First-principles data

Calculations on IrCuAl6 [#187] with PET-MAD-S 1.6 (machine-learned potential) yield a bulk modulus of 119 GPa. Experiment gives CdTe (zincblende, F-43m) a bulk modulus of 42 GPa (powder, high-pressure XRD). Calculations on cinnabar-type cadmium telluride (with the lattice vectors of HgTe) with r²SCAN (remark: doubtful) yield a bulk modulus of 38 GPa. In the lab, WAl2 (P6422) shows a bulk modulus of 168 GPa (powder X-ray diffraction in a diamond-anvil cell to 31.5 GPa). With EAM (force field), we obtain for WAl2 [Cmmm] (on the lattice of TiAl2) a bulk modulus of 75 GPa. Calculations on Ba2ZnS3 [#174] with SevenNet-0 (machine-learned potential) yield a bulk modulus of 25 GPa.